With vdW-DF2, we obtain for calcite-type GaBO3 (R-3c) a calculated E<sub>g</sub>^dir of 3.25 eV. Experiment gives PbCuAsS3 (Pmn21) a band gap of 1.31 eV (orthorhombic). With r2SCAN, corrected for spin-orbit coupling, we obtain for PbCuAsS<sub>3</sub> (Pmn2<sub>1</sub>) a calculated E<sub>g</sub>^dir of 0.65 eV. Calculations on Na<sub>2</sub>ZnGe<sub>2</sub>Se<sub>6</sub> (I4/mcm) (geometry: r2SCAN-rVV10) with G0W0 from r2SCAN, plus r2SCAN's shift by spin-orbit coupling yield a calculated E<sub>g</sub>^dir of 2.94 eV. In experiments on RuS2 (Pa-3), the smallest direct gap is 1.85 eV. With CAM-B3LYP, we obtain for laurite (RuS<sub>2</sub>) (at the r²SCAN equilibrium geometry) a calculated E<sub>g</sub>^dir of 4.95 eV. In the lab, PrScO3 (Pnma) shows a band gap of 4.74 eV. Calculations on perovskite PrScO<sub>3</sub> (at the r²SCAN equilibrium geometry) with B3LYP (remark: 4f levels left out) yield a calculated E<sub>g</sub>^dir of 6.36 eV. Calculations on Bi<sub>6</sub>Cu<sub>3</sub>S<sub>10</sub>I (Pnma) with rVV10 yield a calculated E<sub>g</sub>^dir of 0.50 eV. Experimentally, CsBi4Te6 (C2/m) has a band gap of 0.08 eV (approximate). Calculations on CsBi<sub>4</sub>Te<sub>6</sub> (C2/m) with HSE yield a calculated E<sub>g</sub>^dir of 0.81 eV. In the lab, GaP (F-43m) shows a smallest direct gap of 2.78 eV (zincblende, 300 K). Calculations on GaP with HSE06+D3 yield a calculated E<sub>g</sub>^dir of 3.03 eV. With r2SCAN+rVV10, we obtain for perovskite KCuF<sub>3</sub> (I4/mcm) a calculated E<sub>g</sub>^dir of 1.27 eV. Experimentally, ThOS (P4/nmm) has a band gap of 2.22 eV (single crystal, single-crystal optical absorption). With AM05, we obtain for ThOS (P4/nmm) a calculated E<sub>g</sub>^dir of 0.95 eV. Experiment gives BaCuTeF (P4/nmm) a band gap of 2.3 eV. With rev-vdW-DF2, we obtain for BaCuTeF (P4/nmm) a calculated E<sub>g</sub>^dir of 0.94 eV. In the lab, Fe2Mo3O8 (P63mc) shows an optical gap of 1.0 eV (taken as a direct gap, at room temperature, from a Tauc plot of absorption, on a single crystal). With CAM-B3LYP, we obtain for Fe<sub>2</sub>Mo<sub>3</sub>O<sub>8</sub> (P6<sub>3</sub>mc) (geometry: r2SCAN+U) a calculated E<sub>g</sub>^dir of 5.35 eV. Experiment gives PbCu2O2 (C2/c) a band gap of 1.7 eV (powder, optical measurement). With HSE06 with spin-orbit coupling, we obtain for PbCu2O2 (C2/c) (on the r2SCAN structure) a calculated E<sub>g</sub>^dir of 1.62 eV. With G0W0 from PBE, we obtain for monazite-type SrSeO<sub>4</sub> (at the r²SCAN equilibrium geometry) a calculated E<sub>g</sub>^dir of 7.01 eV. In experiments on Y3Al5O12 (Ia-3d), the band gap is 8.0 eV. Calculations on Y<sub>3</sub>Al<sub>5</sub>O<sub>12</sub> garnet with revPBE yield a calculated E<sub>g</sub>^dir of 4.65 eV. With SCAN, we obtain for corundum-type Mg<sub>4</sub>Ta<sub>2</sub>O<sub>9</sub> (P-3c1) a calculated E<sub>g</sub>^dir of 4.82 eV. Measurements on NaSbS2 (alloy, Fm-3m) find a smallest direct gap of 2.0 eV (film, optical absorption). Calculations on monoclinic NaSbS2 (C2/c) with r2SCANh yield a calculated E<sub>g</sub>^dir of 1.72 eV. In the lab, CdSiP2 (I-42d) shows a smallest direct gap of 2.65 eV (chalcopyrite, 293 K, thermoreflectance). Calculations on CdSiP<sub>2</sub> (I-42d) with HSE yield a calculated E<sub>g</sub>^dir of 2.02 eV. Calculations on spinel ZnGa<sub>2</sub>O<sub>4</sub> (Fd-3m) (at the r²SCAN equilibrium geometry) with PBE0 yield a calculated E<sub>g</sub>^dir of 5.32 eV. In the lab, PbBiO2Cl (Cmcm) shows an optical gap of 2.45 eV (at an unstated temperature, by diffuse reflectance, on a powder). Calculations on PbBiO2Cl (Cmcm) with HSE yield a calculated E<sub>g</sub>^dir of 3.17 eV. As measured, Sn3N4 (Fd-3m) has a band gap of 1.55 eV (γ, spinel). Calculations on spinel Sn3N4 (Fd-3m) with vdW-DF3-opt2 yield a calculated E<sub>g</sub>^dir of 0.35 eV. With B3LYP, we obtain for cubic SrF<sub>2</sub> (Fm-3m) a calculated E<sub>g</sub>^dir of 9.17 eV. Calculations on K3YF6 (P21/c) with HSE06+D3 yield a calculated E<sub>g</sub>^dir of 8.95 eV. With r2SCAN0, we obtain for AsSeI (P21/c) (on the r2SCAN+rVV10 structure) a calculated E<sub>g</sub>^dir of 2.94 eV.